Simulation summary

ferroelectric LiNbO3 in R3c, -0.5% biaxial strain in the (0001) plane; HSE06+BSE; E_b (lowest direct exciton): 0.695 eV; E_X (lowest bright state): 4.591 eV; refractive index n at 589 nm with electron-hole interaction: 2.365 [measured: unstrained LiNbO3 (trigonal, R3c): refractive index 2.286 (at 633 nm)]
RuRh3Sn8 in P422; DFT (PBEsol); ΔH_f: -0.40 eV atom⁻¹
Ag3PS4 in P-43m, +1.5% biaxial strain in the (111) plane, other dimensions held; PET-MAD-S 1.6 (machine-learned potential); E_strain: 3.559 meV atom⁻¹; average of the two in-plane principal stresses (tension taken as positive): 1.689 GPa
calcium oxide; r2SCAN+rVV10; cell volume per atom: 13.7 Å3/atom [measured: volume 13.97 Å³/atom (293 K, diffraction)]
HfFeS2 in P-31m; AM05 (remark: not the ground state); N(E) within ~0.4 eV of E_F: 0.790 states/eV per atom; degree of spin polarisation around E_F: -41.40 %; highest spin magnetic moment among all atomic sites: 2.757 μ_B
Sn₂AgTe₃ in Immm, orthorhombic, under uniaxial strain of +1% in the [010] direction; DFT (LDA); wavenumber of the lowest-lying optical phonon at the Brillouin zone centre (negative if imaginary): 38.30 cm-1
Ga₃InAs₄ in Amm2, orthorhombic; optB88-vdW; computed E_gap: 0.00 eV [measured: In0.25Ga0.75As (alloy, F-43m): band gap 1.18 eV (film, strained on GaAs, optical measurement)]
MgSnN2 in I-42d; hybrid DFT (HSE06); computed direct band gap: 2.191 eV [measured: MgSnN2 (alloy, Fm-3m): band gap 2.3 eV]
Cr6ZnSi in P4/mmm; PET-OMat-S (machine-learned potential); ΔH_f: 0.03 eV atom⁻¹
Ga₂CdSiO₆ in P3̄m1, trigonal; SevenNet-l3i5+D3(BJ) (machine-learned potential); bulk modulus B_0: 91 GPa
CuIr₂Ta in Immm, orthorhombic; DFT (PBEsol); cell volume per atom: 14.3 Å3/atom
Sn2Ge2S2TeSe in Pm; DFT (LDA); computed direct band gap: 0.801 eV
Sc₃Ca in P6̄m2, hexagonal; DFT (r2SCAN); density: 2.579 g/cm3; average distance from each atom to its closest neighbor: 3.250 angstrom; unit-cell parameter a: 3.410 angstrom; unit-cell parameter c: 11.19 angstrom; mean distance between the scandium site and the 12 closest atoms: 3.379 angstrom
Mg₂HgS₂Se in R3m, rhombohedral; PET-OMAD-S (machine-learned potential); polycrystalline shear modulus in the Voigt-Reuss-Hill approximation: 15.39 GPa; Young's modulus (Voigt–Reuss–Hill average): 42.09 GPa; elastic stiffness coefficient c11: 75.44 GPa; elastic stiffness coefficient c12: 46.59 GPa; elastic stiffness coefficient c13: 38.72 GPa; elastic stiffness coefficient c33: 76.57 GPa
MgInAlO4 in R3m, +3% uniaxial strain along [0001]; hybrid DFT (HSE06); computed E_gap: 4.18 eV
GaIn₂B₆ in R3̄m, rhombohedral; DFT (r2SCAN); ΔH_f: 0.51 eV atom⁻¹